Calculated properties

When Y₂ScAlO₆ (yttrium scandium aluminum oxide) in P6̄m2 is calculated with AM05, the average volume per atom is 13 A^3/atom.
When α-LiAlO2 in R-3m is calculated with GGA-PBEsol, the electron effective mass m* is 0.54 m_0.
We ran SevenNet-0 (machine-learned potential) on LaBiFe₂O₆ (lanthanum bismuth iron oxide) in R3 (-2% isotropic strain within the (0001) plane) and found that its energy difference ΔE with respect to the unstrained lattice is 7.909 meV atom⁻¹ and its avg. in-plane stress (+ = tension) is -5.015 GPa.
When the Ni-Cu-Ag compound Ni₂CuAg in F4̄3m is calculated with GGA-PBEsol, the average volume per atom is 12 A^3/atom.
We ran rigid-ion Morse (force field) on TiSi₃O₈ in I4̄2d (I4̄ configuration) and found that its E − E(P4̄m2 ordering) is -9.722 meV atom⁻¹.
We ran GFN1-xTB (tight binding) on zinc-blende indium arsenide in F4̄3m and found that its average volume per atom is 28 A^3/atom. Experimentally, InAs (F-43m) has a volume of 27.79 Å³/atom (diffraction).
We ran Vashishta (force field) on 8H-SiC in P63mc (+0.5% uniaxial strain along [1-100]) and found that its average volume per atom is 10 A^3/atom. Measurements on unstrained SiC (8-layer polytype, P63mc) find a volume of 10.34 Å³/atom (diffraction).
We ran BLYP on orthorhombic tridymite (SiO2) in C2221 and found that its calculated minimum vertical band gap is 5.460 eV. In the lab, SiO2 (P42/mnm) shows an optical gap of 8.75 eV (single crystal, 290 K, optical absorption threshold).
We ran r²SCAN on InAl₂N₃ (indium aluminum nitride) in Cmc2₁ (-2% isotropic strain within the (001) plane) and found that its lattice parameter along the a axis is 9.565 Å, its unit-cell parameter b is 5.499 Å, its unit-cell parameter c is 5.260 Å, its density is 5.061 g/cc, its average nearest-neighbor distance is 1.911 Å and its shortest N–neighbor distance in the first coordination shell is 1.864 Å.
We ran PW91 on gallium telluride in Pm3̄m (remark: doubtful) and found that its N(E) within ~0.2 eV of E_F is 0.601 states/eV per atom.
We ran PET-OMAD-S+D3(BJ) (machine-learned potential) on ScB₄Al₃N₈ in Pm and found that its K_0 is 228 GPa.
We ran r²SCAN on the Sc-Li-Sn compound Sc₂Li₂Sn in P4/mbm and found that its calculated energy gap is 0.0 eV.
We ran MACE-MPA-0 (machine-learned potential) on FeAl₂B₆ (iron aluminum boride) in C2/m and found that its formation energy per atom is -0.1 eV/atom.
We ran r²SCAN on AuCu3-type YIn₃ in Pm3̄m and found that its average volume per atom is 25 A^3/atom. As measured, it has a volume of 24.33 Å³/atom (diffraction).
When Co2PtNi in Cmmm is calculated with r²SCAN, the N(E) within ~0.2 eV of E_F is 0.778 states/eV per atom, the average electron speed at the Fermi level is 3.978 10⁵ m/s, the spin polarization near the Fermi level is -62.23 % and the largest atomic spin magnetic moment is 2.047 Bohr magnetons.
When W3ReS2Se6 in Pm is calculated with DFT-LDA (remark: doubtful: it includes the strain energy of another functional's geometry), the formation energy per atom is -0.6 eV/atom.
We ran PBE+D3(BJ) on AuBiAsBr in R3m (+0.8% uniaxial strain along [1-100]) and found that its average volume per atom is 27 A^3/atom.
When Pb₂AlTaO₆ (lead aluminum tantalum oxide) in P4/mmm is calculated with revPBE, the calculated minimum vertical band gap is 1.633 eV.
We ran GGA-PBEsol on Sc₂InAlN₄ (scandium indium aluminum nitride) in Pmmm (+0.75% isotropic strain within the (001) plane) and found that its electron effective mass m* is 0.27 m_0.
We ran SevenNet-0 (machine-learned potential) on Sr2IrSnO6 in P4/mmm and found that its average volume per atom is 13 A^3/atom.
When NbMoAl4 in F222 (at 5 GPa) is calculated with GGA-PBE, the N(E) within ~0.2 eV of E_F is 0.807 states/eV per atom.
We ran GGA-PBEsol on the Ir-Cu compound IrCu₃ in Pmm2 (lattice parameters set to IrCo₃ values) (remark: doubtful) and found that its N(E) within ~0.2 eV of E_F is 0.709 states/eV per atom.
When HgPBr in Cm is calculated with PBE+D3(BJ), the average volume per atom is 29 A^3/atom.
We ran GGA-PBEsol on theta-alumina (+2% isotropic strain within the (001) plane) and found that its calculated minimum vertical band gap is 4.457 eV. Measurements on unstrained Al2O3 (sapphire, R-3c) find a band gap of 9.0 eV.